Q: What does r2SCAN give for monoclinic NaScW₂O₈ (space group P2/c) (no spin)?
A: The shear modulus of elasticity is 55.4 GPa and the E is 145 GPa.

Task: estimate the r2SCAN result for tetragonal Ba₂BeN₂ (space group I4/mmm).
Answer: volume 20.5 Å³ per atom

Task: estimate the r2SCAN result for a (212)-oriented surface of tetragonal HfZn₂Al (space group P4/mmm).
Answer: surface energy σ 2.01 J m-2

Q: What does r2SCAN give for CaZn2Sb2 (space group P-3m1)?
A: The volume is 25.5 Å³ per atom.
Experimentally, it has a volume of 25.50 Å³/atom (diffraction).

Task: estimate the r2SCAN result for interstitial N in ScFeB4 (space group Pbam) (remark: with the framework broken).
Answer: binding energy of a single interstitial N atom -1.71 eV

Task: estimate the r2SCAN result for BiTeSe (space group C2/m).
Answer: E_f -0.28 eV atom⁻¹

Task: estimate the r2SCAN result for Hf2Zr8MnSb5 (space group I422).
Answer: E_f -0.68 eV atom⁻¹

Task: estimate the r2SCAN result for a (10-1)-oriented surface of monoclinic Zr₂CoAs (space group P2₁/m) (remark: on (10−1), with the saddle 0.21 eV below the gas).
Answer: r2SCAN H₂(g) dissociative chemisorption barrier 0 eV